First-principles data

| crystal | symmetry | case | method | remark | result | measured |
|---|---|---|---|---|---|---|
| PtNbGe | P6₃mc | - | PET-OMAD-S (machine-learned potential) | - | elastic constant C44 70.80 GPa; Poisson's ratio (Hill average) 0.360; longitudinal speed of sound in a polycrystal 4.632 km/s; transverse speed of sound in a polycrystal 2.168 km/s; elastic Debye temperature 288.1 K | - |
| AlGa₅As₂Sb₄ | P3m1 | - | HSE06 | - | calculated smallest direct gap 0.221 eV; shear modulus (Hill average) 36.76 GPa; Young's modulus (Hill average) 91.06 GPa; elastic constant C11 111.2 GPa; elastic constant C12 33.68 GPa; elastic constant C13 27.52 GPa | - |
| SrCO₃ | P2₁/m | - | r²SCAN | - | volume 13.3 Å³/atom | SrCO3 (Pnma): volume = 12.84 Å³/atom (diffraction) |
| InSiTe₃ | R3̄ | - | rVV10 | - | calculated band gap 0.36 eV | - |
| Ag2HgGeTe2Se2 | C2 | - | r²SCAN | - | highest zone-centre vibration of the computed cell 256.7 cm⁻¹ | - |
| Ba2Bi2O2Se3 | C2/m | - | r²SCAN | without LO-TO splitting | highest zone-center phonon frequency 545 cm-1 | - |
| PtSn₂Mo₂S₁₀ | P3̄m1 | - | PBEsol | - | net magnetic moment 0.00 μB/atom | - |
| wurtzite BeS | P6₃mc | (112̄0)-plane biaxial strain: +0.75% | LDA | - | energy relative to the unstrained cell 0.994 meV/atom; mean in-plane stress, positive in tension 1.706 GPa | - |
| VB₂ | R3̄m | - | PBEsol+DMFT | - | largest lasting moment of a d shell in the paramagnet 0.041 μB; largest instantaneous moment of a d shell 1.767 μB; mass enhancement of the quasiparticles 1.179 | - |
| HgPbF6 | R-3 | - | LDA | doubtful: it relaxed to a cell whose proportions differ from the given one's by over 8% | calculated smallest direct gap 1.306 eV | - |
| Sc2P | P4/nmm | - | HSE06 | - | calculated band gap 0.00 eV | - |
| AlZnAsS | R3m | - | PET-OMAD-S (machine-learned potential) | - | elastic constant C44 30.83 GPa; Poisson's ratio (Hill average) 0.287; longitudinal speed of sound in a polycrystal 5.442 km/s; transverse speed of sound in a polycrystal 2.973 km/s; elastic Debye temperature 357.4 K | - |